HISS predicts that a (0 1 0)-oriented surface of Ga2AlNAs2 (space group Cm) (5.6 Å film) (remark: doubtful: it includes the strain energy of another functional's geometry) has a surface energy per unit area of 0.80 J/m^2.
LDA predicts that Sn5HgSe6 (space group C2/m) has a near-Fermi-level density of states (DOS, window half-width ≈ 0.4 eV) of 0.311 states/eV per atom.
PET-OMAD-S (machine-learned potential) gives Ru6GaGe (space group P-6m2) a maximum zone-centre vibrational frequency of the computational cell of 261.3 cm-1.
HSE06 gives a (1 0 0)-oriented surface of Ba2MgBi2 (space group Cmc2_1) (7.5 Å film) a conduction band minimum below the vacuum level of 3.17 eV.
HSE06 gives YNiP (space group P6_3/mmc) a near-Fermi-level density of states (DOS, window half-width ≈ 0.4 eV) of 0.338 states/eV per atom.
r2SCAN+rVV10 predicts that a neutral Al vacancy (14-fold site) in Rh2NiAl3 (space group P4/mmm) (24-atom cell) has a near-Fermi-level density of states (DOS, window half-width ≈ 0.4 eV) of 0.303 states/eV per atom.
AM05 predicts that a neutral Zn vacancy (site 1 of 3) in ordered Hg0.5Zn0.5S0.5Te0.5 (space group P3m1) (36-atom cell, from the pure elements) (remark: doubtful: it includes the strain energy of another functional's geometry) has a formation energy E_f of 2.44 eV.
r2SCAN+SOC predicts that Pt substituting for Ir in Ba2IrBiN (space group P4/mmm) (1 in 6) has a near-Fermi-level density of states (DOS, window half-width ≈ 0.4 eV) of 0.344 states/eV per atom.
r2SCAN gives neutral Ga on the P site (site 4 of 4) in GaAl6P4As3 (space group R3m) (42-atom cell, from the pure elements) a formation energy E_f of 3.77 eV.
r2SCAN+SOC gives Sc6ZnIn (space group P4/mmm) a near-Fermi-level density of states (DOS, window half-width ≈ 0.4 eV) of 1.321 states/eV per atom.
HSE06 predicts that Zr4MoGe3 (space group I4/mcm) has a calculated band gap E_g of 0.00 eV.
HSE06+D3 gives MgBi2Te4 (space group R-3m) a m_e* of 0.15 m0.
r2SCAN+SOC gives La2PtCuGe4 (space group Amm2) a near-Fermi-level density of states (DOS, window half-width ≈ 0.2 eV) of 0.326 states/eV per atom.
r2SCAN predicts that a neutral V-on-Ti antisite in Ti2VC (space group P63/mmc) (32-atom cell) (remark: doubtful: the cells may differ in a second way, such as a distortion that only some of them made, so their differences needn't come from the stated change) has a largest displacement of a host atom of 0.189 angstrom.
PBEsol predicts that neutral Sc on the Cu site in Sc4IrNiCu2 (space group R-3m) (32-atom cell, from the pure elements) has a formation energy E_f of 1.54 eV.
HSE06 gives a S-on-O substitution (site 3 of 3) in calciotantite (CaTa4O11) (1 in 22) a calculated maximum gap around the Fermi energy of 3.663 eV and a calculated energy separation between the highest filled and lowest empty states of 3.663 eV. In experiments on undoped CaTa4O11 (P6322), the band gap is 4.5 eV (optical transmission).